Task: estimate the mBJ result for wurtzite AlN (+2% uniaxial strain along [0001]).
Answer: me* 0.33 m₀

Task: estimate the PW91 result for CoB (space group Cmcm).
Answer: DOS(EF) 0.346 states/eV per atom and average band velocity magnitude at EF 3.187 10⁵ m/s

Q: What does DFT-PBEsol give for layered LiNiO2 (space group R-3m) (+1.6% biaxial strain in the (0001) plane, other dimensions held)?
A: The calculated bandgap is 0.00 eV.
Measurements on unstrained LiNiO2 (R-3m) find a band gap of 0.4 eV (powder).

Task: estimate the MACE-MPA-0 (machine-learned potential) result for Li₂TaOsO₆ (space group No. 146).
Answer: volume 10.7 Å³/atom

Q: What does DFT (LDA) give for Sc3GaO6 (space group R32) (R32 order with 38% unlike pairs)?
A: The energy difference ΔE with respect to the R3 ordered configuration is 0.571 meV/atom.

Q: What does WC give for In₄SbBi₃ (space group No. 51)?
A: The volume is 29.5 Å³/atom.

Task: estimate the DFT (LDA) result for Ni4SiGe3 (space group Pm) (+1% biaxial strain in the (001) plane).
Answer: N(E) within ~0.2 eV of EF 0.311 states/eV per atom

Task: estimate the RPBE result for CdZnO2 (space group Pmc21) (+3% uniaxial strain along [001]).
Answer: volume 15.1 Å³/atom

Task: estimate the GW (G0W0@PBE) result for cubic perovskite RbCdF₃.
Answer: calculated minimum direct energy gap 7.913 eV

Task: estimate the DFT-r2SCAN result for a sheet of InGaTe2 (remark: doubtful).
Answer: EA 3.83 eV

Task: estimate the DFT (LDA) result for hcp Mg (space group P63/mmc).
Answer: volume 21.6 Å³/atom
In experiments on it, the volume is 23.79 Å³/atom (diffraction).

Task: estimate the MEAM (force field) result for Co (space group No. 227).
Answer: Debye temperature derived from elastic moduli 473.7 K
Experiment gives Co (P63/mmc) a Debye temperature of 443 K (0 to 4.5 K, calorimetric).

Q: What does PET-OMat-S (machine-learned potential) give for GaAlP2 (space group P2/m)?
A: The ΔHf is -0.32 eV per atom.

Task: estimate the SevenNet-l3i5 (machine-learned potential) result for CuPt-ordered Ga₀.₅Al₀.₅As (-1.5% uniaxial strain along [0001]).
Answer: E_strain 1.572 meV/atom and uniaxial tensile stress (negative in compression) -1.409 GPa

Task: estimate the r²SCAN+rVV10 result for 1T-TaSe₂.
Answer: N(E) within ~0.2 eV of EF 0.521 states/eV per atom and average band velocity magnitude at EF 5.167 10⁵ m/s

Task: estimate the GFN1-xTB (tight binding) result for Al2PAs (space group Pmn21) (+0.8% biaxial strain in the (001) plane).
Answer: volume 21.7 Å³/atom